{"formula": "CaCu2O4", "sg": "I41/a", "case": "-1.5% biaxial strain in the (001) plane", "xc": "r2SCAN", "m_e* [m_e]": 2.53}
{"formula": "PbSnPBi", "sg": "No. 160", "case": "at 1 GPa", "xc": "PBE", "a [Å]": 4.849, "length of lattice vector c [Å]": 19.82, "D_calc [g/cm^3]": 6.984, "mean distance to the closest neighbouring atom [Å]": 2.793, "smallest first-neighbour distance of tin [Å]": 2.810, "maximum first-shell bond length around tin [Å]": 3.018}
{"formula": "ordered Si₀.₅Ge₀.₁₂₅Sn₀.₃₇₅", "sg": "No. 8", "xc": "PBE", "a [Å]": 8.418, "cell length b [Å]": 8.347, "length of lattice vector c [Å]": 5.971, "D_calc [g/cm^3]": 4.283, "mean distance to the closest neighbouring atom [Å]": 2.506, "β (conventional cell) [degrees]": 90.20}
{"formula": "NiAl₂", "sg": "No. 12", "case": "-1.5% biaxial strain in the (001) plane", "xc": "PBEsol", "volume per atom [Å^3/atom]": 13}
{"formula": "orthorhombic perovskite cadmium metastannate", "xc": "HSE06", "calculated E_gap [eV]": 2.5, "measured": "band gap = 3.0 eV (powder)"}
{"formula": "W₃S₄Se₂", "case": "2D sheet, +3% uniaxial strain along a shortest lattice vector, other dimensions held", "xc": "PBEsol", "mean distance to the closest neighbouring atom [Å]": 2.423, "thickness between the outermost atoms [Å]": 3.270, "smallest first-neighbour distance of tungsten [Å]": 2.385, "maximum first-shell bond length around tungsten [Å]": 2.536}
{"formula": "ordered CdSe₀.₅Te₀.₅", "sg": "No. 160", "case": "-1.2% biaxial strain in the (0001) plane", "xc": "HSEsol", "calculated E_gap [eV]": 0.8}
{"formula": "TaMo₂N₃", "sg": "No. 164", "xc": "r2SCAN", "calculated E_gap [eV]": 0.0}
{"formula": "AlSb", "sg": "F-43m", "xc": "rSCAN", "volume per atom [Å^3/atom]": 29, "measured": "volume = 28.86 Å³/atom (diffraction)"}
{"formula": "Co₃Cu₃Sn₂", "sg": "No. 38", "case": "-4.5% biaxial strain in the (001) plane", "xc": "RPBE", "magnetic moment [μ_B/atom]": 0.4}
{"formula": "zinc telluride (ZnTe)", "sg": "No. 216", "case": "+0.8% biaxial strain in the (001) plane", "xc": "PET-OMat-S (machine-learned potential)", "strain-induced change in total energy [meV/atom]": 0.548, "mean biaxial stress (tension positive) [GPa]": 0.372}
{"formula": "calcium tin oxide (CaSnO₃)", "sg": "No. 221", "case": "on the lattice of CaTiO3", "xc": "LDA", "remark": "doubtful", "harmonic average of the effective mass of holes over crystal directions [m_e]": 1.073}
{"formula": "PtCoNi₆", "sg": "No. 123", "xc": "MACE-MPA-0 (machine-learned potential)", "Hill-averaged shear modulus G_H [GPa]": 100.1, "Hill Young's modulus E_H [GPa]": 261.0, "single-crystal elastic constant C11 [GPa]": 309.5, "single-crystal elastic constant C12 [GPa]": 180.0, "single-crystal elastic constant C13 [GPa]": 176.6, "single-crystal elastic constant C33 [GPa]": 309.7}
{"formula": "LiScCr2O4", "sg": "Pmmm", "xc": "PBE", "volume per atom [Å^3/atom]": 11}
{"formula": "Ni₃Sb₂PBr", "sg": "No. 5", "case": "+1.5% uniaxial strain along [100]", "xc": "PBEsol", "maximum first-shell bond length around bromine [Å]": 2.414}
{"formula": "half-Heusler HfPtGe", "sg": "No. 216", "xc": "r2SCAN", "volume per atom [Å^3/atom]": 19}
{"formula": "MnPS3", "case": "sheet", "xc": "PBEsol", "workfunction [eV]": 4.5}
{"formula": "PbVCO", "sg": "P3m1", "case": "+1.5% shear strain between [1-100] and [0001]", "xc": "MACE-MPA-0 (machine-learned potential)", "strain-induced change in total energy [meV/atom]": 0.061, "σ_shear [GPa]": 0.066}
{"formula": "Ca₂ZrPbO₆", "sg": "No. 123", "xc": "MACE-MPA-0+D3(BJ) (machine-learned potential)", "single-crystal elastic constant C44 [GPa]": 45.55, "ν (Hill average)": 0.304, "longitudinal sound velocity v_l (polycrystalline) [km s⁻¹]": 6.572, "shear sound speed (polycrystalline) [km s⁻¹]": 3.486, "elastic Debye temperature θ_D [K]": 474.5}
{"formula": "WMoS₂Se₂", "sg": "No. 187", "case": "+1.5% biaxial strain in the (0001) plane", "xc": "PBE+D3(BJ)", "a [Å]": 3.262, "length of lattice vector c [Å]": 12.35, "D_calc [g/cm^3]": 7.323, "mean distance to the closest neighbouring atom [Å]": 2.479, "smallest first-neighbour distance of tungsten [Å]": 2.533, "maximum first-shell bond length around tungsten [Å]": 2.533}
{"formula": "BaPbHf₂O₆", "sg": "No. 6", "xc": "HSE06", "calculated E_gap [eV]": 4.9}
{"formula": "Sb₃BiSe₂Te₄", "case": "2D sheet", "xc": "PBEsol", "E_vac − E_VBM [eV]": 5.2}
{"formula": "AlTaN₂O", "sg": "No. 12", "case": "+1.6% biaxial strain in the (001) plane", "xc": "SevenNet-l3i5 (machine-learned potential)", "strain-induced change in total energy [meV/atom]": 7.562, "mean biaxial stress (tension positive) [GPa]": 6.149}
{"formula": "MgAg₂SiS₄", "sg": "No. 82", "xc": "PBE+D3(BJ)", "remark": "doubtful: it includes the strain energy of another functional's geometry", "E_f [eV/atom]": -0.7}
{"formula": "SrCa₂MgSn₂", "sg": "No. 31", "xc": "PBE", "D_calc [g/cm^3]": 3.542, "mean distance to the closest neighbouring atom [Å]": 3.062, "a [Å]": 5.024, "cell length b [Å]": 8.117, "length of lattice vector c [Å]": 9.875, "mean first-shell distance ⟨R⟩ for the Sn site [Å]": 3.287}
{"formula": "CoAg₂Al₅", "sg": "No. 164", "case": "+1.6% uniaxial strain along [0001], other dimensions held", "xc": "PBE", "magnetic moment [μ_B/atom]": 0.1}
{"formula": "ScMnSi", "sg": "No. 189", "case": "spins ferromagnetic", "xc": "r2SCAN", "DOS within ~0.4 eV of E_F [states/eV per atom]": 0.624, "spin polarization ratio near the Fermi energy [%]": -26.67, "maximum local spin moment [Bohr magnetons]": 3.096}
{"formula": "rock-salt titanium mononitride", "case": "+1.6% uniaxial strain along [001]", "xc": "PBEsol", "volume per atom [Å^3/atom]": 9, "measured": "unstrained TiN (Fm-3m): volume = 9.49 Å³/atom (diffraction)"}
{"formula": "MoSi3C4", "sg": "P3m1", "xc": "GFN1-xTB (tight binding)", "volume per atom [Å^3/atom]": 12}
{"formula": "AlGaZnO4", "sg": "R3m", "xc": "PBE", "a [Å]": 3.156, "length of lattice vector c [Å]": 26.05, "D_calc [g/cm^3]": 5.013, "mean distance to the closest neighbouring atom [Å]": 1.948, "smallest first-neighbour distance of aluminum [Å]": 2.027, "maximum first-shell bond length around aluminum [Å]": 2.050}
{"formula": "MoSnSi", "sg": "P3212", "xc": "r2SCAN+D3(BJ)", "remark": "doubtful: the gap is so narrow that the bands may be inverted", "m_e* [m_e]": 0.47}
{"formula": "Nb₂CrN₃", "sg": "No. 187", "case": "at 4 GPa", "xc": "PET-OMAD-S (machine-learned potential)", "volume per atom [Å^3/atom]": 10}